| compound | symmetry | system | method | remark | result | experimental value |
|---|---|---|---|---|---|---|
| Sr3ZrTi2O9 | Cmmm | - | MACE-MPA-0+D3(BJ) (machine-learned potential) | without LO-TO splitting | highest Γ-point phonon frequency 836 cm⁻¹ | - |
| Lu$_{2}$InGaO$_{6}$ | P$\bar{3}$m1 | - | WC | - | calculated minimum vertical band gap 1.057 eV | - |
| GeSiO$_{4}$ | P$\bar{4}$2$_{1}$m | - | GGA-PBEsol | - | calculated band gap 2.96 eV | - |
| ThCr2Si2-type BaPd$_{2}$As$_{2}$ | - | (001) in-plane biaxial strain of +1.2% | revPBE | - | near-Fermi-level density of states (DOS, window half-width ≈ 0.2 eV) 0.427 states/eV per atom | - |
| KLaSn$_{2}$O$_{6}$ | Pmm2 | - | MACE-MPA-0 (machine-learned potential) | without LO-TO splitting | highest Γ-point phonon frequency 704 cm⁻¹ | - |
| BaZrTe3 | P63/mmc | - | GGA-PBE | - | formation energy -1.18 eV atom⁻¹ | - |
| VMoN$_{2}$ | P$\bar{6}$m2 | (0001) in-plane biaxial strain of -1% | MACE-MPA-0 (machine-learned potential) | - | V/N 9.4 A^3/atom | - |
| MgZnO2 | R-3m | - | GGA-PBE | - | formation energy -2.11 eV atom⁻¹ | - |
| Zn$_{2}$SO | Cm | shear strain of +4.5% between the [001] and [100] directions | HSE06@PBE | - | calculated minimum vertical band gap 2.643 eV | - |
| Mg$_{5}$S$_{4}$Se | Cm | - | GGA-PBEsol | - | formation energy -1.37 eV atom⁻¹ | - |
| Ga$_{2}$AlP$_{3}$ | I$\bar{4}$m2 | (001) in-plane biaxial strain of -0.8% | PET-MAD-S 1.6 (machine-learned potential) | - | V/N 20.2 A^3/atom | - |
| zinc blende gallium monoarsenide | F$\bar{4}$3m | - | revPBE | without LO-TO splitting | highest Γ-point phonon frequency 251 cm⁻¹ | highest zone-centre phonon 268.2 cm⁻¹ (far-infrared ellipsometry) |
| Sr2HfTaO6 | I4/m | - | GGA-PBEsol | - | V/N 13.1 A^3/atom | - |
| B19 TiPd | Pmma | - | optB88-vdW | - | near-Fermi-level density of states (DOS, window half-width ≈ 0.2 eV) 1.176 states/eV per atom; avg. Fermi velocity v$_{F}$ 2.924 10⁵ m/s; energy per atom referenced to the CsCl-type structure -78.41 meV per atom | - |
| Pd$_{2}$GeSi | Pmn2$_{1}$ | - | GGA-PBE | - | near-Fermi-level density of states (DOS, window half-width ≈ 0.2 eV) 0.306 states/eV per atom | - |
| Ge$_{5}$Si$_{9}$ | R3m | (10$\bar{1}$0) in-plane biaxial strain of -3% | Tersoff (force field) | - | total energy per atom referenced to zero strain 22.98 meV per atom; mean in-plane stress σ$_{∥}$ (positive = tensile) -6.060 GPa | - |